DFT results

PET-OMAD-S (machine-learned potential) run on A15 Nb3Si [Pm-3n], +3% biaxial strain in the (001) plane finished: mean atomic volume = 16.9 A^3/atom; vs measured: unstrained Nb3Si (Pm-3m): volume = 18.79 Å³/atom (diffraction)
DFT (PBEsol) run on NaTaN₂ [R-3m, rhombohedral] finished: mean atomic volume = 11.8 A^3/atom
SevenNet-0 (machine-learned potential) run on ZrPd₅Ga [P4/mmm, tetragonal] finished: mean atomic volume = 16.8 A^3/atom
r2SCAN meta-GGA run on TaRhPdAg [Pmmm, orthorhombic] finished: mean atomic volume = 15.6 A^3/atom
DFT (PBEsol) run on chalcopyrite AgAlS2 [I-42d], -1.2% biaxial strain in the (110) plane finished: mean atomic volume = 20.4 A^3/atom; vs measured: unstrained AgAlS2 (I-42d): volume = 20.80 Å³/atom (diffraction)
DFT (PBEsol) run on PtAlPb [F-43m, cubic] finished: mean atomic volume = 21.0 A^3/atom
HSE06 hybrid DFT run on A15 V₃Ga, (001)-plane biaxial strain: -3% finished: mean atomic volume = 13.2 A^3/atom
r2SCAN meta-GGA run on AgCd₂GaTe₄ [I-42m, tetragonal], (001)-plane biaxial strain: -0.5% finished: mean atomic volume = 32.8 A^3/atom
DFT-LDA run on ScI₃ [R-3, rhombohedral], (0001)-plane biaxial strain: -1.5% finished: mean atomic volume = 34.0 A^3/atom
HSE06 hybrid DFT run on InGa₂Al₂As₅ [I-4m2, tetragonal], uniaxially strained by -3% along [110] finished: mean atomic volume = 23.7 A^3/atom
r2SCAN meta-GGA run on BeZn₂ [I4/mmm, tetragonal] finished: mean atomic volume = 12.2 A^3/atom
PET-OMat-S (machine-learned potential) run on CaZnSSe [Pmm2, orthorhombic] finished: mean atomic volume = 27.3 A^3/atom
DFT (PBEsol) run on LaBiO2S [P21/m] finished: mean atomic volume = 19.7 A^3/atom
r2SCAN meta-GGA run on SrPbSe2 [R-3m] finished: mean atomic volume = 30.4 A^3/atom
DFT (PBEsol) run on Cd₃IrAu₂ [P4/mmm, tetragonal] finished: mean atomic volume = 17.4 A^3/atom
bond-order (force field) run on zinc-blende CdSe [F-43m, cubic], (111)-plane biaxial strain: -1.5% finished: mean atomic volume = 27.1 A^3/atom; vs measured: unstrained CdSe (P63mc): volume = 28.05 Å³/atom (diffraction)
rev-vdW-DF2 run on Hf₂SnSb₃ [P-4m2, tetragonal] finished: mean atomic volume = 23.8 A^3/atom
r2SCAN meta-GGA run on HfZr2 [I4/mmm] finished: mean atomic volume = 23.0 A^3/atom
PET-MAD-S 1.6+D3(BJ) (machine-learned potential) run on Ga₂TaAsO₈ [Cmmm, orthorhombic], (010)-plane biaxial strain: -1.2% finished: mean atomic volume = 9.9 A^3/atom
WC run on Ru2NiAl3 [P-3m1], at 7.5 GPa finished: mean atomic volume = 12.3 A^3/atom
r2SCAN meta-GGA run on Ca2RhLiN [P4/mmm] finished: mean atomic volume = 19.4 A^3/atom
r2SCAN meta-GGA run on AuIn₃As₂Te₂ [P-4m2, tetragonal] finished: mean atomic volume = 30.9 A^3/atom
r2SCAN meta-GGA run on BaTaO₃ [Pm-3m, cubic] finished: mean atomic volume = 13.7 A^3/atom
vdW-DF2 run on BC8 Si, (001)-plane biaxial strain: -0.8% finished: mean atomic volume = 19.6 A^3/atom; vs measured: unstrained Si (Ia-3): volume = 18.26 Å³/atom (diffraction)
PET-OMat-S+D3(BJ) (machine-learned potential) run on CaTe [P6₃/mmc, hexagonal], pressure 1.5 GPa, wurtzite (B4) input structure finished: mean atomic volume = 36.9 A^3/atom; vs measured: CaTe (Fm-3m) at ambient pressure: volume = 31.93 Å³/atom (diffraction)
HSE06 hybrid DFT run on Cu₂In [Cmcm, orthorhombic], at 4 GPa finished: mean atomic volume = 14.7 A^3/atom
mBEEF run on W₃Cu₂ [I4/mmm, tetragonal] finished: mean atomic volume = 14.0 A^3/atom
HSE06 hybrid DFT run on LaTaO₄ [I4₁/a, tetragonal] finished: mean atomic volume = 14.1 A^3/atom; vs measured: LaTaO4 (Cmc21): volume = 13.61 Å³/atom (diffraction)
HSE06 hybrid DFT run on SrSn₂ [Pnma, orthorhombic] finished: mean atomic volume = 33.4 A^3/atom
DFT (PBEsol) run on Ca₂PdO₄ [Cmmm, orthorhombic] finished: mean atomic volume = 14.1 A^3/atom
PBEsol+D3(BJ) run on MgZn3Se4 [Pm] finished: mean atomic volume = 23.1 A^3/atom
PBEsol+D3(BJ) run on InGaSe₂ [P3m1, trigonal], at 0.5 GPa finished: mean atomic volume = 24.7 A^3/atom